Computed values

Within DFT-LDA, cubic GaN is found to have a volume of 11.1 Å³ per atom. Experimentally, GaN (P63mc) has a volume of 11.52 Å³/atom (diffraction).
BaPbSe2 (space group R-3m) was studied in optB88-vdW, where its hole mass (harmonic mean over directions) equals 0.374 m_e.
LuTaC2 (space group R-3m) was studied in DFT (PBEsol), where its formation energy equals -0.69 eV per atom.
Ir3Pd3Ge2Si (space group Amm2) was studied in MACE-MPA-0 (machine-learned potential) (remark: doubtful: the cell is unstable against strain in DFT), where its shear modulus (Hill average) equals 49.99 GPa, its Young's modulus (Hill average) equals 138.6 GPa, its Poisson's ratio (Hill average) equals 0.387, its longitudinal speed of sound in a polycrystal equals 4.492 km/s, its transverse speed of sound in a polycrystal equals 1.931 km/s and its elastic Debye temperature equals 265.1 K.
ZrTa3Si4Te4 (space group I4mm) (+2.4% isotropic strain within the (001) plane) was studied in r2SCAN+D3(BJ), where its density of states within about 0.4 eV of the Fermi level equals 0.359 states/eV per atom, its energy relative to the unstrained cell equals 15.69 meV/atom and its mean in-plane stress, positive in tension equals 4.804 GPa.
TlAsF6 (space group R-3) (-3% isotropic strain within the (11-20) plane) was studied in BEEF-vdW, where its computed smallest direct gap equals 4.566 eV.
CaSnS2 (space group P4/mmm) was studied in SCAN, where its formation energy equals -1.42 eV per atom.
MnCo (space group P4/mmm) was studied in DFT (PBEsol), where its volume equals 10.1 Å³ per atom.
Within HSE06 hybrid DFT, SrCa2TeSe2 (space group Cm) is found to have a density of 4.206 g/cm³, a mean distance to the nearest neighbour of 3.052 Å, a lattice constant a of 22.77 Å, a lattice constant b of 4.382 Å, a lattice constant c of 7.611 Å and a β of the conventional cell of 109.5 °.
Within vdW-DF-cx, SrCaS2 (space group R-3m) is found to have a formation energy of -2.44 eV per atom.
Within r2SCAN meta-GGA, Pb2MnI6 (space group P-31m) is found to have a net magnetic moment of 0.56 μB per atom.
Within SevenNet-l3i5 (machine-learned potential), ScTiZr6Cu4 (space group I4mm) (+2.4% biaxial strain in the (001) plane) is found to have a lowest optical phonon at the zone centre (negative if imaginary) of 44.23 cm⁻¹.
Within DFT (PBEsol), CuAuBi3 (space group P21/m) (remark: without LO-TO splitting) is found to have a highest zone-center phonon frequency of 177 cm⁻¹.
Within r2SCAN meta-GGA, Cs2K2OIBr (space group I4mm) (constrained to the Cs2Rb2OIBr lattice) is found to have a static dielectric constant of 8.5.
Ga3AlNAs3 (space group Pmm2) was studied in BLYP, where its computed band gap equals 0.19 eV.
Within DFT (PBEsol), Sr2MgCrO6 (space group I4/m) is found to have a formation energy of -2.49 eV per atom.